First-principles data

When Zr<sub>Sc</sub> in ScIrSn (space group P4/nmm) (1/8 substitution) is calculated with rev-vdW-DF2 (remark: doubtful: the average over energy may be far from the value at the Fermi level itself, and can even change the other way), the N(E) within ~0.4 eV of E<sub>F</sub> is 0.446 states/eV per atom. When a neutral Mg-on-Rh antisite (14-fold site) in MgZr3Rh4 (space group R-3m) (32-atom cell) is calculated with PBEsol, the N(E) within ~0.4 eV of E<sub>F</sub> is 0.740 states/eV per atom. When W<sub>Nb</sub> in TiNbCo<sub>6</sub> (space group P-6m2) (1/6 substitution) is calculated with optPBE-vdW, the N(E) within ~0.4 eV of E<sub>F</sub> is 1.265 states/eV per atom. We ran MS-PBEl on RhPt<sub>5</sub>In<sub>2</sub> (space group Pbam) and found that its N(E) within ~0.4 eV of E<sub>F</sub> is 0.724 states/eV per atom. We ran LDA on neutral V<sub>In</sub> in Ca<sub>5</sub>Cu<sub>2</sub>In (space group Fmmm) (32 atoms per supercell) and found that its N(E) within ~0.4 eV of E<sub>F</sub> is 0.735 states/eV per atom. We ran HSE06 on Ca2MgZnBi4 (space group C2) (remark: doubtful) and found that its N(E) within ~0.4 eV of E<sub>F</sub> is 0.097 states/eV per atom. We ran vdW-DF-C09 on neutral Ga<sub>Al</sub> in Ru<sub>3</sub>GaAl<sub>2</sub> (space group Cmmm) (24 atoms per supercell) and found that its N(E) within ~0.4 eV of E<sub>F</sub> is 0.766 states/eV per atom. We ran OFR2 on PdAu<sub>4</sub>Ag<sub>5</sub> (space group P4/mmm) and found that its N(E) within ~0.4 eV of E<sub>F</sub> is 0.332 states/eV per atom. We ran HSE06 on TiNbMo<sub>6</sub> (space group P4/mmm) and found that its N(E) within ~0.4 eV of E<sub>F</sub> is 0.533 states/eV per atom. We ran r2SCAN on a neutral Zr interstitial in Zr2Ga (space group P63/mmc) (36-atom cell) and found that its N(E) within ~0.4 eV of E<sub>F</sub> is 0.809 states/eV per atom. We ran LDA on a neutral Sn-on-Ag antisite (12-fold site) in Ag5InSn (space group P4/mmm) (28-atom cell) (remark: doubtful) and found that its N(E) within ~0.4 eV of E<sub>F</sub> is 0.339 states/eV per atom. When In<sub>Ga</sub> in RuGa (space group P4/mmm) (25% In doping, -1.5% biaxial strain in the (001) plane) is calculated with LDA, the N(E) within ~0.4 eV of E<sub>F</sub> is 0.880 states/eV per atom. When Mn<sub>3</sub>Fe<sub>3</sub>Ge<sub>2</sub> (space group P-6m2) is calculated with HSE06 (remark: doubtful: the cells may be in different spin or electronic states, so their differences needn't come from the stated change), the N(E) within ~0.4 eV of E<sub>F</sub> is 0.343 states/eV per atom, the spin polarization near the Fermi level is -26.89 % and the maximum local spin moment is 3.902 μ_B. We ran rVV10 on HfPt<sub>4</sub>S<sub>4</sub>Se<sub>6</sub> (space group C2/m) and found that its N(E) within ~0.4 eV of E<sub>F</sub> is 0.161 states/eV per atom. We ran HSE06 on Zn<sub>Mg</sub> (site 4 of 5) in Mg<sub>12</sub>In<sub>3</sub>Ga (space group P4/mmm) (1/48 substitution) and found that its N(E) within ~0.4 eV of E<sub>F</sub> is 0.331 states/eV per atom. When Cu<sub>4</sub>O<sub>3</sub> (space group I4<sub>1</sub>/amd) is calculated with HSE06, the N(E) within ~0.4 eV of E<sub>F</sub> is 0.000 states/eV per atom and the maximum local spin moment is 0.725 μ_B. When it is measured, the ordered moment is 0.46 μB (single crystal, for Cu, single-crystal neutron diffraction).